optB86b-vdW gives Bi₂CdS₄ (space group C2/m, no. 12) a formation energy of -0.49 eV per atom.

OFR2 gives chalcopyrite copper aluminum sulfide an elastic constant C33 of 123 GPa, an elastic constant C44 of 49.2 GPa and an elastic constant C66 of 49.0 GPa.

PBE+D3 gives hcp cobalt metal (space group P6₃/mmc, no. 194) a lattice constant a of 2.470 Å and a lattice constant c of 3.991 Å. Measurements on it find a = 2.51 Å (hexagonal).

MS2 gives CsSCN (caesium thiocyanate) (space group Pnma, no. 62) a lattice constant a of 8.114 Å, a lattice constant b of 6.352 Å and a lattice constant c of 8.380 Å. In experiments on CsSCN (Pnma), a = 7.978, b = 6.332, c = 8.332 Å (diffraction, on the paper's own axes).

B3LYP predicts that SmBiW₂O₉ (space group Pnma, no. 62) (remark: 4f levels left out) has a calculated least direct gap of 4.74 eV.

HSE06 gives BiPS₄ (bismuth tetrathiophosphate) (space group Ibca, no. 73) (on the r2SCAN+rVV10 structure) a calculated least direct gap of 2.29 eV.

HSEsol gives low-barium disilicate an electronic permittivity of 2.59.

r²SCAN+rVV10 predicts that Cu₂NiSn (space group Fm-3m, no. 225) has a lattice constant a of 5.973 Å. Experimentally, it has a = 5.92 Å (Cu2AlMn type (L21)).

r²SCANh gives BiTeCl (bismuth telluride chloride) (space group P6₃mc, no. 186) a lattice constant a of 4.281 Å and a lattice constant c of 13.080 Å. When it is measured, a = 4.245, c = 12.399 Å (hexagonal layered low-pressure phase, single crystal, single-crystal XRD).

vdW-DF3-opt2 predicts that rhombohedral gallium trifluoride has a lattice constant a of 4.910 Å and a lattice constant c of 13.244 Å. In the lab, it shows a = 5, c = 12.97 Å (VF3 type).

optB86b-vdW predicts that Eu (europium) (space group Im-3m, no. 229) has a longitudinal speed of sound of 2.13 km/s, a transverse speed of sound of 1.22 km/s and a Debye temperature of 111 K. In experiments on Eu (bcc, Im-3m), the Debye temperature is 127 K.

rev-vdW-DF2 gives HoNiSb (space group F-43m) a formation energy of -0.93 eV per atom.

r²SCAN+D3 predicts that fergusonite LaNbO4 (space group C2/c) has an electronic permittivity of 4.46.

r²SCAN+D3 predicts that DyFeO₃ (dysprosium ferrite) (space group Pnma, no. 62) (remark: in its own antiferromagnetic order; 4f moments left out) has a net magnetic moment of 0.00 μB per atom.

revPBE+D3 gives CoP₂ (cobalt diphosphide) (space group P2₁/c, no. 14) a formation energy of -0.70 eV per atom.

DD-RSH-CAM with spin-orbit coupling gives monoclinic gallium(II) telluride (space group C2/m, no. 12) (on the r2SCAN+rVV10 structure) a calculated least direct gap of 1.85 eV. As measured, it has a band gap of 1.65 eV (room-temperature photoluminescence peak).